cubic Ir₃V in Pm3̄m, titanium on the iridium site, 1 out of 24 / PBEsol / D(E) averaged from about 0.4 eV below to about 0.4 eV above EF: 0.692 states/eV per atom
Ga2Se3 in C2/m / HISS / calculated E_gap: 2.31 eV; vs experimental value: Ga2Se3 (β, Cc): band gap = 2.04 eV (77 K, indirect, electroabsorption)
rhombohedral IrBa₄O₆ in R3̄c, platinum on the iridium site, 1 out of 4 / SOGGA11 / total spin magnetic moment of the cell: 3.001 μB / maximum local spin moment: 0.558 μB
cubic Al₄Cu₃Co₅Mn₄ in P4̄3m / r2SCAN / magnetic moment: 1.29 μB/atom
orthorhombic Sn₂Cu₂La₃ in Immm / BEEF-vdW (remark: doubtful: it includes the strain energy of another functional's geometry) / formation energy from the elements: -0.52 eV per atom
hexagonal InAg in P6/mmm, neutral silver on the indium site (site 1 of 2), In-rich limit, 36-atom supercell / r2SCAN / defect formation enthalpy ΔHf: 0.44 eV
trigonal ZrBaAs₂O₈ in P3̄, germanium on the arsenic site, 1 out of 6 / optB86b-vdW / total spin magnetic moment of the cell: 1 μB / maximum local spin moment: 0.438 μB
Na2LiTaS4 in P-42m, Zr substituting for Ta, 1 in 4 / PBEsol / calculated largest energy gap near the Fermi level: 3.080 eV / calculated HOMO-LUMO gap: 0.000 eV
monoclinic InCuPd₄ in C2/m, platinum on the palladium site (next to 2 Cu, 3 In and 7 Pd), 1 out of 24 / r²SCAN+SOC / D(E) averaged from about 0.4 eV below to about 0.4 eV above EF: 0.495 states/eV per atom
Pt3Te8 in R-3, (0001) surface, 7.2 Å film / PBEsol / electron work function: 4.62 eV
orthorhombic Ga₂IrLa₅ (010) surface in Pbam, 18.1 Å thick film / PBEsol / γ_surf: 0.88 J/m²
tetragonal Fe₅Ti₄Zr (110) surface in P4/mmm, 8.4 Å thick film / HSEsol (remark: doubtful: it includes the strain energy of another functional's geometry) / γ_surf: 3.25 J/m²
Cu2CdSiS4 in Pmn21, Hf substituting for Cu, 1 in 8 / PBEsol / total spin magnetic moment of the cell: 0.979 μB / maximum local spin moment: 0.311 μB
tetragonal Sr₆Sb₃O₂ (101) surface in I4/mmm, 4.9 Å thick film / r2SCAN / calculated E_gap: 0.00 eV
L21 Co₂MnGe / optB86b-vdW / D(E) averaged from about 0.4 eV below to about 0.4 eV above EF: 0.409 states/eV per atom / spin polarization near EF: 60.40 % / maximum local spin moment: 2.985 μB; vs experimental value: ordered moment = 3.6 μB (L21, for Mn)
hexagonal Al₃IrNb₂ (101̄0) surface in P6₃/mmc, 8.9 Å thick film / CHGNet 0.3.0 (machine-learned potential) / γ_surf: 1.08 J/m²
triclinic BaH₂SiP₄O₁₄ in P1̄, germanium on the phosphorus site (site 2 of 2), 1 out of 8 / PBEsol / total spin magnetic moment of the cell: 1 μB / maximum local spin moment: 0.232 μB
orthorhombic Co₄La₂SiGeN₂ in Amm2 / LDA / magnetic moment: 0.19 μB/atom
Sc5Ir3 in P63/mcm, neutral Sc vacancy (8-fold site), 32-atom cell / r2SCAN / average outward breathing displacement of the defect's nearest neighbours: -0.024 angstrom / largest host-atom relaxation distance: 0.280 angstrom
TiFeP in Pnma, (001) surface, 13.4 Å film / PBEsol / electron work function: 3.83 eV
trigonal InAg₆Ba₂ in P3̄m1 / BLYP / D(E) averaged from about 0.2 eV below to about 0.2 eV above EF: 0.441 states/eV per atom
Y6SnP2S3 in P-1, neutral S-on-P antisite, 36-atom cell, from the pure elements / r2SCAN / defect formation enthalpy ΔHf: -0.70 eV
orthorhombic BiY₆Mg₅ in Immm, neutral yttrium vacancy (next to 2 Bi, 6 Mg and 6 Y), 24-atom supercell, referenced to the pure elements / PET-OMAD-S (machine-learned potential) / defect formation enthalpy ΔHf: 1.43 eV
trigonal Mo₂TiWS₈ in P3m1, chromium on the molybdenum site (site 1 of 2), 1 out of 6 / rVV10 / ΔE_sub: 0.86 eV
monoclinic GaIn₃S₄ in P2/m, arsenic on the sulfur site (site 1 of 4), 1 out of 16 / PBEsol (remark: doubtful: it relaxed to a cell whose proportions differ from the given one's by over 8%) / ΔE_sub: 1.72 eV
tetragonal In₃Sc₂YN₆ in P4/mmm, neutral indium vacancy (site 1 of 2), 48-atom host supercell / HSE06 (remark: doubtful: the moment doesn't fit the electron count, so bands are partly filled on this k-mesh) / calculated largest energy gap near the Fermi level: 0.890 eV / calculated HOMO-LUMO gap: 0.000 eV / total spin magnetic moment of the cell: 1.5 μB / maximum local spin moment: 0.144 μB
tetragonal InRu₃Nb₂ (110) surface in P4/mmm, 6.7 Å thick film / vdW-DF-cx / calculated E_gap: 0.00 eV
tetragonal Pd₂₆Nb₉Ge in I4/mmm / HISS / D(E) averaged from about 0.4 eV below to about 0.4 eV above EF: 0.345 states/eV per atom
orthorhombic MoTa₃Si₂ in Fmm2 / WC / D(E) averaged from about 0.2 eV below to about 0.2 eV above EF: 0.791 states/eV per atom
trigonal Zn₂Ni₂NbTi in P3̄m1 / r²SCAN+rVV10 / D(E) averaged from about 0.2 eV below to about 0.2 eV above EF: 0.410 states/eV per atom
tetragonal Al₄CuTi in I4/mmm, iron on the copper site, 1 out of 4 / PBEsol / ΔE_sub: 0.06 eV
ceria (CeO2) in Fm-3m, (111) surface, 15.6 Å film / HSE06 / ionisation energy: 7.25 eV; vs experimental value: CeO2 (Fm-3m): ionisation energy = 7.55 eV (film, (111) face, photoelectron spectroscopy)